First-principles data

When a (311) film of Pd (about 10 Å thick, with Co for the outermost Pd) is calculated with DFT (PBE), the total magnetic moment per atom is 0.73 μB/atom.
When trigonal S3 Se1 Sn1 Ti1 (P3m1) is calculated with r2SCAN+D3(BJ), the lattice parameter a is 3.583 Å and the c-axis length is 23.83 Å.
When the (100) surface of InGaS2 (Pmn21) (3.8 Å film) is calculated with DFT (PBEsol), the ionisation energy is 5.69 eV.
When the (010) surface of Ta2O5 (Cmmm) (19.5 Å film) is calculated with DFT (PBE), the EA is 4.52 eV. As measured, Ta2O5 (phase not stated) has an electron affinity of 3.2 eV.
When a neutral N vacancy (next to 6 W) in W2MoN3 (P-6m2) (24-atom cell) is calculated with DFT (r2SCAN), the average nearest-neighbor outward relaxation at the defect site is -0.030 Å and the maximum host-atom displacement is 0.044 Å.
We ran HSE06@PBE on an isolated sheet of rhombohedral Bi1 I6 Sb1 (R3) (2 layers) and found that its calculated direct gap E_g,dir is 2.870 eV.
We ran DFT (PBEsol) on the (100) surface plane of orthorhombic Al1 As1 P1 Sc1 (Pmn2₁) (8.2 Å film) (remark: doubtful: the cells may differ in a second way, such as a distortion that only some of them made, so their differences needn't come from the stated change) and found that its EA is 3.98 eV.
When a neutral Si vacancy in HfPtSi (F-43m) (24-atom cell) is calculated with WC, the calculated largest energy gap near the Fermi level is 0.581 eV and the calculated gap between the highest occupied and lowest unoccupied levels is 0.000 eV.
We ran DFT (PBE) on a neutral Ge vacancy in SnGe (R-3m) (28-atom cell) and found that its N(E) within ~0.4 eV of E_F is 0.290 states/eV per atom.
We ran DFT (LDA) on neutral molybdenum on the titanium site (MoTi) in hexagonal Mo1 Te4 Ti1 (P6̄m2) (under +1.5% of biaxial strain in the (0001) plane, 24-atom cell, from the pure elements) and found that its formation energy E_f is 1.77 eV.
We ran DFT (PBE) on a neutral selenium vacancy defect (VSe) (site 1 of 3) in trigonal ordered CdSe₀.₇₅Te₀.₂₅ (P3m1) (32-atom cell) and found that its average nearest-neighbor outward relaxation at the defect site is -0.106 Å and its maximum host-atom displacement is 0.817 Å.
We ran PBE+D3(BJ) on monoclinic Se4 Sn1 Zr1 (C2/m) and found that its ΔE_f is -0.79 eV per atom.
When a germanium-for-gallium substitution (GeGa) in tetragonal Ag2 Ga1 In1 Te4 (I4̄) (1 in 4) is calculated with HSEsol, the max. atomic spin moment m_s is 0.103 μB.
When a neutral N vacancy (next to 3 Ge and 1 Mg) in MgGeN2 (P3m1) (36-atom cell, from the pure elements) is calculated with r2SCAN+D3(BJ) (remark: doubtful: it includes the strain energy of another functional's geometry), the formation energy E_f is 3.13 eV.
We ran DFT (PBEsol) on neutral oxygen at an interstitial site (Oᵢ) in rhombohedral Mg1 Si2 (R3̄m) (48-atom cell) and found that its N(E) within ~0.4 eV of E_F is 0.221 states/eV per atom.
We ran DFT (PBEsol) on the (110) surface of Ru2FeSn (Fm-3m) (8.7 Å film) and found that its mean nearest-neighbor separation is 2.565 Å, its vertical distance between the film's topmost and bottommost nuclei is 7.079 Å and its min. internuclear distance is 2.525 Å.
We ran DFT (PBEsol) on alpha-PbF2 (Pnma) and found that its cell volume per atom is 15.7 Å³/atom. When it is measured, the volume is 16.01 Å³/atom (diffraction).
When the (11-20) surface of Mg2Zn2S3Se (P3m1) (9.9 Å film) is calculated with SevenNet-l3i5 (machine-learned potential), the surface energy σ is 0.47 J/m^2.
We ran GFN1-xTB (tight binding) on NbWS3Se (P3m1) and found that its N(E) within ~0.4 eV of E_F is 0.528 states/eV per atom.
When an iron-for-aluminum substitution (FeAl) (site 1 of 3) in orthorhombic Al4 Cu2 Pt1 Ru1 (Cmm2) (6.25% Fe) is calculated with DFT (PBE), the N(E) within ~0.4 eV of E_F is 0.196 states/eV per atom, the spin polarization around the Fermi energy is -30.96 %, the cell spin magnetic moment is 3.788 μB and the max. atomic spin moment m_s is 2.819 μB.
We ran DFT (r2SCAN) on 2H-aluminum phosphide and found that its calculated direct gap E_g,dir is 2.925 eV. When AlP (F-43m) is measured, the smallest direct gap is 3.6 eV (298 K, at zone centre).
When the (112̄0) surface plane of hexagonal C1 Ca1 F1 K1 O3 (P6̄m2) (12.9 Å film) is calculated with vdW-DF-cx, the surface energy σ is 0.64 J/m^2.
When neutral tantalum on the copper site (TaCu) in orthorhombic Al1 Cu1 Ta2 (Pmmm) (32-atom cell) is calculated with DFT (PBEsol), the average nearest-neighbor outward relaxation at the defect site is 0.029 Å and the maximum host-atom displacement is 0.042 Å.
When the (001) surface plane of orthorhombic bismuth selenochloride (Pnma) (7.5 Å film) is calculated with HSE06@PBE, the calculated direct gap E_g,dir is 2.602 eV.